{"formula": "alpha-quartz SiO2", "sg": "P3221", "case": "+2% uniaxial strain along [1-100]", "xc": "CHGNet 0.3.0+D3(BJ) (machine-learned potential)", "energy relative to the unstrained structure [meV atom⁻¹]": 1.009, "uniaxial normal stress (compression negative) [GPa]": 1.252}
{"formula": "Li2CdSiSe4", "sg": "I-4", "xc": "PBEsol+D3(BJ)", "formation energy [eV atom⁻¹]": -0.76}
{"formula": "Ge5Si3C4", "sg": "Pm", "xc": "DFT-LDA", "computed band gap [eV]": 0.00}
{"formula": "WMoS4", "case": "sheet", "xc": "DFT (PBE)", "remark": "doubtful", "orientationally averaged effective hole mass (harmonic average) [m₀]": 0.486}
{"formula": "Ta5B6", "sg": "Cmmm", "xc": "DFT (PBEsol)", "N(E) within ~0.4 eV of E_F [states/eV per atom]": 0.249}
{"formula": "Ba2HfTiSe6", "sg": "Pmm2", "xc": "PET-MAD-S 1.6 (machine-learned potential)", "lowest optical phonon frequency at Γ (imaginary shown as negative) [cm⁻¹]": -110.8}
{"formula": "GaAlPSb", "sg": "Pmm2", "xc": "rSCAN", "orientationally averaged effective hole mass (harmonic average) [m₀]": 0.180}
{"formula": "monoclinic AgO", "xc": "DFT-LDA", "cell volume per atom [Å³ per atom]": 12.7, "measured": "volume = 13.33 Å³/atom (diffraction)"}
{"formula": "Pb2TiSnO6", "sg": "R3m", "case": "lattice parameters set to Pb2ZrSnO6 values", "xc": "DFT (PBE)", "remark": "doubtful", "orientationally averaged effective hole mass (harmonic average) [m₀]": 1.797}
{"formula": "RhPtCuAl", "sg": "F-43m", "xc": "DFT (PBEsol)", "cell volume per atom [Å³ per atom]": 13.8}
{"formula": "SnPbI4", "sg": "P2/m", "xc": "PBE+rVV10L", "electron effective mass m* [m₀]": 0.31}
{"formula": "FeGeO3", "sg": "C2/c", "case": "biaxial ε_∥ = -1.5%, (001) plane", "xc": "DFT (PBE)", "net spin moment [μB/atom]": 0.80}